DFT results

Task: estimate the rev-vdW-DF2 result for a sheet of GaSe.
Answer: ionization energy 6.02 eV

Task: estimate the PBEsol result for RbO (Immm).
Answer: average volume per atom 21.7 Å³/atom

Q: What does LDA give for YBiO2Cl2 (P21/m) (2/2 superlattice) (remark: doubtful)?
A: The hole effective mass (harmonic mean over directions) is 1.561 m_0.

Q: What does rev-vdW-DF2 give for SnGe3S2TeSe (Pm) (1 + 1 superlattice)?
A: The ΔH_f is -0.31 eV/atom.

In the lab, WMoS4 (alloy, P63/mmc) shows a band gap of 1.4 eV (photoluminescence at ambient conditions).
Q: What does GW (G0W0@PBE) give for WMoS4 (P-6m2)?
A: The calculated electronic band gap is 1.27 eV.

Q: What does PBEsol give for BaSrPt2AsP (P-3m1) (2 + 2 superlattice)?
A: The electronic DOS in a window of about ±0.4 eV centered on the Fermi energy is 0.537 states/eV per atom.

Task: estimate the PBEsol+D3 result for Cs2CdPbBr6 (P4/mmm) (2 + 2 superlattice).
Answer: ΔH_f -1.75 eV/atom

Task: estimate the LDA (VWN) result for a 2D form of TaSe2 (two monolayers stacked with a 180° twist, selenium over hollow sites).
Answer: electronic DOS in a window of about ±0.2 eV centered on the Fermi energy 0.793 states/eV per atom

Task: estimate the PBEsol result for CoNiAsP (P-3m1) (4 + 4 superlattice).
Answer: electronic DOS in a window of about ±0.4 eV centered on the Fermi energy 0.624 states/eV per atom

Task: estimate the PBE result for AlInMnNi (P4/mmm) (2/2 superlattice).
Answer: density ρ 7.271 g/cm3, mean distance to the closest neighbouring atom 2.624 Å, a-axis length 2.923 Å, c-axis length 13.65 Å, mean bond length at the Al site for 13-fold coordination 2.702 Å and mean bond length at the In site for 13-fold coordination 2.897 Å

Task: estimate the MACE-MPA-0+D3(BJ) (machine-learned potential) result for a sheet of ZrS2.
Answer: ΔH_f -1.53 eV/atom

When CsPbBr3 (Pm-3m) is measured, the volume is 40.45 Å³/atom (diffraction).
Q: What does PET-OMat-S (machine-learned potential) give for cubic CsPbBr3 (Pm-3m)?
A: The average volume per atom is 43.3 Å³/atom.

Q: What does r2SCAN give for LiSc (P4/mmm) (3 + 3 superlattice)?
A: The density ρ is 1.911 g/cm3, the mean distance to the closest neighbouring atom is 3.070 Å, the a-axis length is 3.323 Å, the c-axis length is 12.26 Å, the mean bond length at the Li site for 12-fold coordination is 3.123 Å and the mean bond length at the Sc site for 12-fold coordination is 3.248 Å.

Q: What does PBE give for FeNiB2 (Pmc21)?
A: The electronic DOS in a window of about ±0.4 eV centered on the Fermi energy is 0.403 states/eV per atom.

Q: What does PBE give for GaAlAsP (R3m) (4/4 superlattice)?
A: The calculated electronic band gap is 1.03 eV.

Q: What does PBEsol give for KCuMnS2 (I-4m2)?
A: The maximum site-projected spin moment is 3.946 μ_B.

Q: What does PBEsol give for HfTiZr2N4 (Pmm2) (1/1 superlattice)?
A: The density ρ is 8.691 g/cm3, the mean distance to the closest neighbouring atom is 2.213 Å, the a-axis length is 3.099 Å, the lattice parameter b is 5.350 Å, the c-axis length is 5.358 Å and the mean bond length at the Hf site for 6-fold coordination is 2.219 Å.

Q: What does r2SCAN+D3(BJ) give for a 2D form of PbHgTe2 (untwisted bilayer, Te facing a hollow of the other layer)?
A: The a-axis length is 4.556 Å, the mean distance to the closest neighbouring atom is 2.890 Å, the vertical distance between the top and bottom atoms is 13.87 Å and the center-to-center interlayer distance is 8.524 Å.

Measurements on CsPbBr1.5Cl1.5 (alloy, Pnma) find a band gap of 2.72 eV.
Q: What does PBEsol give for Cs2Pb2Br3Cl3 (R-3m) (2/2 superlattice)?
A: The calculated electronic band gap is 1.56 eV.

Task: estimate the PBEsol result for Al2AsP (R3m) (2/2 superlattice).
Answer: density ρ 3.064 g/cm3, mean distance to the closest neighbouring atom 2.398 Å, a-axis length 3.942 Å, c-axis length 38.63 Å, mean bond length at the P site for 4-fold coordination 2.391 Å and mean bond length at the As site for 4-fold coordination 2.438 Å

Q: What does r2SCAN give for Co2Ni2SiGe3 (P1) (2/2 superlattice)?
A: The electronic DOS in a window of about ±0.4 eV centered on the Fermi energy is 0.322 states/eV per atom.

Task: estimate the PBE result for BaSrMn2O6 (P-6m2) (1 + 1 superlattice).
Answer: maximum site-projected spin moment 2.446 μ_B

Q: What does HSE06 give for K2BrI (C2/m)?
A: The calculated electronic band gap is 5.19 eV.

Q: What does PBE give for Ta2NbVC4 (P-6m2) (2/2 superlattice)?
A: The total magnetic moment per atom is 0.11 Bohr magnetons per atom.

Task: estimate the rSCAN result for AuBiPCl (R3m).
Answer: electronic DOS in a window of about ±0.4 eV centered on the Fermi energy 0.478 states/eV per atom

Q: What does r2SCAN give for a 2D form of ZrTe2?
A: The electron work function is 4.93 eV.

Q: What does PBEsol give for InAlSbAs (P3m1) (1/1 superlattice)?
A: The average volume per atom is 28.5 Å³/atom.

Task: estimate the PET-OMat-S (machine-learned potential) result for TaVC2 (Imm2).
Answer: ΔH_f -0.21 eV/atom

Q: What does PBE give for YTaSiGe (Pc) (2 + 2 superlattice)?
A: The ΔH_f is -0.45 eV/atom.

Q: What does PET-OMAD-S (machine-learned potential) give for Al4P3N (Amm2)?
A: The Hill shear modulus is 48.37 GPa, the E_VRH is 124.1 GPa and the maximum phonon frequency at Γ (simulation cell) is 550.9 1/cm.

Task: estimate the HSE06 result for a 2D form of MoSe2 (parallel-stacked bilayer, Se on top of Se).
Answer: calculated electronic band gap 1.97 eV

Q: What does vdW-DF-cx give for NbWS4 (P-6m2) (remark: doubtful)?
A: The electronic DOS in a window of about ±0.4 eV centered on the Fermi energy is 0.360 states/eV per atom.